DFT results

Q: What does hybrid DFT (HSE06) give for Ni7Al [I4/mmm, No. 139] (+1.5% biaxial strain in the (100) plane, other dimensions held) (remark: doubtful)?
A: The strain energy per atom is 1.924 meV per atom and the average in-plane stress (σ_xx + σ_yy)/2 (tensile > 0) is 4.273 GPa.

Task: estimate the hybrid DFT (HSE06) result for Co2AlSi2 [P-3m1].
Answer: calculated energy band gap 0.00 eV

Q: What does DFT-PBEsol give for KSnP [P3m1, No. 156]?
A: The lowest zone-center optical phonon frequency (negative if imaginary) is 92.84 cm⁻¹.

Q: What does MACE-MPA-0 (machine-learned potential) give for TiAg2Au [I4/mmm]?
A: The bulk elastic modulus is 111 GPa.

Task: estimate the PET-OMat-S (machine-learned potential) result for AgGaTe2 [R3m, No. 160] (on the lattice of AgInTe2).
Answer: lowest zone-center optical phonon frequency (negative if imaginary) 35.76 cm⁻¹

Q: What does SevenNet-0 (machine-learned potential) give for ScNiGe [P-62m]?
A: The enthalpy of formation is -0.81 eV/atom.

Task: estimate the PET-OMat-S (machine-learned potential) result for 4H-ZnS [P63mc, No. 186] (+2.4% biaxial strain in the (0001) plane).
Answer: mean atomic volume 20.9 Å³/atom
Experiment gives unstrained ZnS (4-layer polytype, P63mc) a volume of 19.81 Å³/atom (diffraction).

Task: estimate the DFT (LDA) result for BaPtS [P63/mmc].
Answer: density of states within about 0.2 eV of the Fermi energy 0.156 states/eV per atom